Simulation summary

| compound | space group | case | method | result | experiment |
|---|---|---|---|---|---|
| La2Pt4Ga5 | Fmmm, No. 69 | - | r2SCAN meta-GGA | mean interband ε2 from 800 to 2500 nm 35 | - |
| BaIr2GeAs | I4mm, No. 107 | - | r2SCAN meta-GGA | nearest neighbours (Ir–As) 2.44 Å; nearest neighbours (Ir–Ge) 2.46 Å; nearest neighbours (Ba–As) 3.46 Å | - |
| Ti3V3Ge5 | C2/m | - | r2SCAN meta-GGA | nearest neighbours (V–Ge) 2.47 Å; nearest neighbours (Ti–Ge) 2.49 Å; nearest neighbours (Ge–Ge) 2.50 Å | - |
| Li3Pd4Sb | I4/mmm | - | r2SCAN meta-GGA | states at Fermi level with spin-orbit coupling 0.28 per eV per atom | - |
| Ag2SnSb | C2/m, No. 12 | - | HSE06 hybrid DFT | computed band gap with spin-orbit coupling 0.00 eV | - |
| Y2NiPdGa4 | Amm2, No. 38 | - | r2SCAN meta-GGA | field gradient Vzz (Ni) 3.00 ×10²¹ V/m²; field gradient's asymmetry (Ni) 0.66; quadrupole coupling size (Ni) 11.8 MHz; highest NQR line (Ni) 6.30 MHz; field gradient Vzz (Pd) 3.98 ×10²¹ V/m²; field gradient's asymmetry (Pd) 0.74 | - |
| KNd(SO4)2 | P21/c, No. 14 | - | r2SCAN meta-GGA | electron mass (along b) 11 m_e; electron mass (at 5° from the normal to the ab plane) 14 m_e; electron mass (at 5° from a) 31 m_e | - |
| Rb2Zn3PuF12 | R-3m, No. 166 | - | r2SCAN meta-GGA | effective density of valence states at 300 K 1.9e+20 per cm³; distance to the next valence band of its spin 0.42 eV; distance to the valence top of the other spin 0.00 eV | - |
| Mg6CoIn2 | P-62m, No. 189 | - | r2SCAN meta-GGA | net moment 0.00 μB/atom | - |
| Cs2NaMo3F12 | R-3m, No. 166 | - | r2SCAN+U | mean spins with what they induce (Mo) 3 μB | - |
| Rb2TeSe2 | Cmc21 | - | r2SCAN+rVV10 | bulk modulus 18 GPa | - |
| ZnPaF6 | Fm-3m, No. 225 | - | r2SCAN meta-GGA | site moments (Pa) 0.80 μB | - |
| NiTe | R3m | - | r2SCAN meta-GGA | computed band gap 0.00 eV | - |
| Ti3Al5 | Cmmm, No. 65 | - | r2SCAN meta-GGA | mean Bader charge (Ti) 0.81 e; mean Bader charge (Al) -0.49 e | - |
| pyrochroite Mn(OH)2 | P-3m1 | - | r2SCAN+U+rVV10 shifted to the HSE06 gap | refractive index at long wavelengths 1.72; electronic permittivity 2.94; refractive index at 589 nm 1.74; birefringence at long wavelengths 0.026; birefringence at 589 nm 0.037; Abbe number 39 | refractive index 1.723 (pyrochroite, at 589 nm), size of the birefringence 0.04 (at 589 nm, optically negative) |
| Y2AgBiO6 | R3, No. 146 | - | HSE06 hybrid DFT | computed band gap 2.08 eV | - |
| K2OsO4 | C2/m | - | r2SCAN meta-GGA | electrons per atom (filled shells, K 3p) 6.0; band centre from the valence band top (filled shells, K 3p) -13.90 eV; electrons per atom (filled shells, Os 5d) 5.1; band centre from the valence band top (filled shells, Os 5d) -6.20 eV; electrons per atom (filled shells, O 2p) 4.9; band centre from the valence band top (filled shells, O 2p) -4.66 eV | - |
| zinc manganite | I41/a, No. 88 | - | r2SCAN+U | elastic constant (C16) -0.4 GPa | - |
| CaZnSi2 | Cmcm, No. 63 | - | r2SCAN meta-GGA | nearest neighbours (Si–Si) 2.35 Å; nearest neighbours (Zn–Si) 2.37 Å; nearest neighbours (Ca–Si) 3.18 Å | - |
| InRuSbO6 | P42nm | - | r2SCAN meta-GGA | electron mass (in the ab plane) 2.8 m_e; electron mass (along c) 33 m_e | - |
| BaCu2SnS4 | C2 | - | r2SCAN shifted to the HSE06 gap | computed onset above band gap 0.06 eV; onset of direct absorption at 10 per μm 2.67 eV; direct absorption at 589 nm 0.00 per μm; efficiency of an ideal solar cell 0.5 μm thick by direct absorption 18.2 % | - |
| La5Mg | P4/mmm, No. 123 | - | r2SCAN meta-GGA | permittivity at 633 nm (ε1) -8.5; permittivity at 633 nm (ε2) 21 | - |
| C4H3KN2O2S | P2/c, No. 13 | - | r2SCAN+rVV10 | electron density of states mass 9.0 m_e; effective density of conduction states at 300 K 6.7e+20 per cm³; distance to the next conduction band 0.00 eV; hole mass 5.1 m_e; hole density of states mass 6.0 m_e; effective density of valence states at 300 K 3.7e+20 per cm³ | - |
| C4H14F5InN2 | Ibam | - | r2SCAN+rVV10 | computed least direct gap 6.32 eV | - |
| NbVO4 | C2/c, No. 15 | - | r2SCAN+U | electron density of states mass 5.8 m_e; effective density of conduction states at 300 K 3.5e+20 per cm³; distance to the next conduction band of its spin 0.01 eV; hole mass 6.1 m_e; hole density of states mass 8.7 m_e; effective density of valence states at 300 K 6.5e+20 per cm³ | - |
| Cs2Na2CeS4 | C2/m, No. 12 | - | HSE06 hybrid DFT | computed least direct gap 2.29 eV; computed band gap with spin-orbit coupling 1.98 eV; computed least direct gap with spin-orbit coupling 2.19 eV | - |
| SrRhPdSn2 | P4/nmm, No. 129 | 119Sn Mössbauer spectrum | r2SCAN meta-GGA | mean isomer shift against CaSnO3 or SnO2 1.79 mm/s | - |
| C15H9BF2O3 | P-1, No. 2 | - | r2SCAN+rVV10 | shear modulus 5.8 GPa; Young's modulus 15.1 GPa; Poisson ratio 0.31; density 1.63 g/cm³; hydrostatic bulk modulus 12.2 GPa; universal anisotropy index 6.9 | - |
| YbC6 | P63/mmc, No. 194 | - | r2SCAN meta-GGA | unscreened plasma energy of free electrons 5.37 eV; least unscreened plasma energy over polarisations 3.94 eV; lowest plasmon 3.95 eV; width of clear window above plasmon 0.00 eV; plasmonic quality −ε1/ε2 at 633 nm 2.1; sunlight absorbed by an opaque piece 31 % | - |
| Cs4CaGe3Br12 | Im-3m | - | r2SCAN+rVV10 | volume 34.1 Å³/atom | - |
| Zr3CoZn | C2/m, No. 12 | - | r2SCAN meta-GGA | permittivity at 633 nm (ε1) -6.6; permittivity at 633 nm (ε2) 24 | - |
| V3FeRu | C2/m, No. 12 | - | r2SCAN meta-GGA | energy of formation -0.19 eV/atom | - |